Computed values

GGA-PBEsol gives Ge4MnS5 (I4, No. 79) (remark: not the ground state; doubtful: the gap is so narrow that the bands may be inverted) a hole eff. mass (directional harmonic avg.) of 0.189 mₑ.

r²SCAN gives Cd2CuGaS4 (I-42m, No. 121) a hole eff. mass (directional harmonic avg.) of 0.675 mₑ.

r²SCAN gives Ba3CaPb2O8 (P-3m1) a hole eff. mass (directional harmonic avg.) of 1.135 mₑ.

r2SCAN+D3(BJ) gives C6H10O6 (C2, No. 5) (remark: doubtful) a hole eff. mass (directional harmonic avg.) of 3.373 mₑ.

AK13 gives Ca4SSb2 (I4/mmm, No. 139) a hole eff. mass (directional harmonic avg.) of 0.513 mₑ.

r2SCAN+D3(BJ) gives C6H4Br2O2S (Pc) (-1% biaxial strain in the (001) plane) a hole eff. mass (directional harmonic avg.) of 4.165 mₑ, an energy difference ΔE with respect to the unstrained lattice of 0.182 meV per atom and an average in-plane normal stress (+ tensile, − compressive) of -0.208 GPa.

r2SCAN+D3(BJ) gives C24H16S2 (P21/c) (remark: doubtful: the cell isn't fully relaxed) a hole eff. mass (directional harmonic avg.) of 2.409 mₑ.

GLLB-SC predicts that Ag3KS2Se2Zr (Cmm2, No. 35) has a hole eff. mass (directional harmonic avg.) of 0.851 mₑ.

r²SCAN predicts that Sr2NF (Fd-3m) (remark: doubtful) has a hole eff. mass (directional harmonic avg.) of 5.213 mₑ.

MVS gives Ca2GeSiSr2 (Imma, No. 74) ((001) biaxial strain, ε = +3%) a hole eff. mass (directional harmonic avg.) of 0.717 mₑ.

TM predicts that cubic perovskite BaO3Zr (remark: doubtful) has a hole eff. mass (directional harmonic avg.) of 1.254 mₑ.

rVV10 predicts that fcc Ar (Fm-3m, No. 225) (under an applied pressure of 6 GPa) (remark: doubtful) has a hole eff. mass (directional harmonic avg.) of 1.362 mₑ.

r²SCAN gives HfZrPdS6 (P1) (+2% biaxial strain in the (010) plane) a hole eff. mass (directional harmonic avg.) of 0.705 mₑ.

HSE06+D3 gives B3Ga2N6Sc (P-62m, No. 189) (remark: doubtful) a hole eff. mass (directional harmonic avg.) of 1.012 mₑ.

r2SCAN+D3(BJ) gives C2CaF6O6S2 (R-3, No. 148) ((0001) biaxial strain, ε = +2.4%) (remark: doubtful) a hole eff. mass (directional harmonic avg.) of 6.636 mₑ.

SOGGA gives F8NiSn2Sr (P2/m, No. 10) a hole eff. mass (directional harmonic avg.) of 1.218 mₑ and a highest spin magnetic moment among all atomic sites of 1.643 Bohr magnetons.

r²SCAN predicts that chalcopyrite CuGaS2 (I-42d) (-3% uniaxial strain along [110], other dimensions held) has a hole eff. mass (directional harmonic avg.) of 0.483 mₑ and a stress along the uniaxial loading direction (positive for tension) of -4.663 GPa. Measurements on unstrained CuGaS2 (I-42d) find a hole mass of 0.69 m_e (single crystal, Hall-effect analysis).

GGA-PBEsol predicts that wurtzite CdTe (P63mc, No. 186) ((10-10) biaxial strain, ε = +1.6%) has a hole eff. mass (directional harmonic avg.) of 0.160 mₑ, an energy difference ΔE with respect to the unstrained lattice of 3.193 meV per atom and an average in-plane normal stress (+ tensile, − compressive) of 1.004 GPa. As measured, unstrained CdTe (F-43m) has a hole mass of 0.63 m_e.

DFT-LDA gives BrCaCl (Cmmm, No. 65) a hole eff. mass (directional harmonic avg.) of 1.784 mₑ.

GGA-PBEsol gives Ga3InP4 (P-4m2, No. 115) a hole eff. mass (directional harmonic avg.) of 0.195 mₑ.

r²SCAN predicts that C3IrNP2Sr3 (Pm, No. 6) (remark: doubtful: the gap is so narrow that the bands may be inverted) has a hole eff. mass (directional harmonic avg.) of 0.600 mₑ.

GGA-PBEsol predicts that HgPb4SSe4 (R3m, No. 160) has a hole eff. mass (directional harmonic avg.) of 0.542 mₑ.

DFT-LDA predicts that FPS3 (Pc, No. 7) ((100) biaxial strain, ε = +2.4%) has a hole eff. mass (directional harmonic avg.) of 1.482 mₑ.

HSE predicts that BrCl3CrCu (P1, No. 1) (remark: not the ground state; doubtful) has a hole eff. mass (directional harmonic avg.) of 4.342 mₑ.

rev-vdW-DF2 predicts that GeSe2Sn (Pmn21, No. 31) has a hole eff. mass (directional harmonic avg.) of 0.226 mₑ.

GGA-PBEsol predicts that CaAgTeF (P4/nmm) (+1% uniaxial strain along [001], other dimensions held) (remark: doubtful) has a hole eff. mass (directional harmonic avg.) of 0.406 mₑ.

GGA-PBEsol gives B6NP5 (Pmm2, No. 25) ((001) biaxial strain, ε = +3%) a hole eff. mass (directional harmonic avg.) of 0.306 mₑ, a median photon energy hν for optical transitions of 5.915 eV, an energy difference ΔE with respect to the unstrained lattice of 22.73 meV per atom and an average in-plane normal stress (+ tensile, − compressive) of 11.11 GPa.

DFT-LDA predicts that Ca2TeF2 (P-3m1) (-1.5% biaxial strain in the (11-20) plane) (remark: doubtful) has a hole eff. mass (directional harmonic avg.) of 0.549 mₑ.

r2SCAN+D4 gives C6H8N2O2 (P21/c, No. 14) (biaxially strained by +2.4% in the (001) plane, cell otherwise fixed) a hole eff. mass (directional harmonic avg.) of 3.177 mₑ.

mBJ predicts that Al4GeO14Si3 (R-3m, No. 166) has a hole eff. mass (directional harmonic avg.) of 1.324 mₑ.

DFT-LDA gives CSe2 (Pa-3, No. 205) (under an applied pressure of 1.5 GPa) a hole eff. mass (directional harmonic avg.) of 0.922 mₑ.

GGA-PBEsol gives Be2Cd3S4Te (R3m, No. 160) a hole eff. mass (directional harmonic avg.) of 0.370 mₑ.